Computed values

When CoCu (space group Cmmm) is calculated with SevenNet-0 (machine-learned potential), the lowest optical phonon at the zone centre (negative if imaginary) is -73.22 cm⁻¹.

When BiSbS3 (space group C2) (+3.6% equibiaxial strain in (100), other strain components zero) is calculated with HSE06 hybrid DFT, the computed smallest direct gap is 2.144 eV.

When SrZn2Ge2 (space group I4/mmm) (uniaxial [100] strain of -2%) is calculated with DFT (PBEsol), the volume is 19.6 Å³ per atom.

We ran MS2 on face-centered cubic Pt and found that its volume is 14.9 Å³ per atom. Experimentally, it has a volume of 15.09 Å³/atom (diffraction).

We ran DFT (PBE) on IrCo (space group R-3m) ((11-20) biaxial strain, ε = -2.4%) and found that its magnetic moment is 0.00 μB per atom.

When Ca2ZrTiO6 (space group I4/m) is calculated with DFT (PBE) (remark: doubtful), the electron effective mass is 0.96 electron masses.

When PtCu5 (space group C2/m) (uniaxial [001] strain of +0.5%) is calculated with r2SCAN meta-GGA, the longest distance from Pt to its first shell of neighbours is 2.696 Å and the mean transverse strain is -0.205 %.

We ran MEAM (force field) on PdNi2 (space group P-3m1) (uniaxial [0001] strain of -1%) and found that its volume is 12.4 Å³ per atom.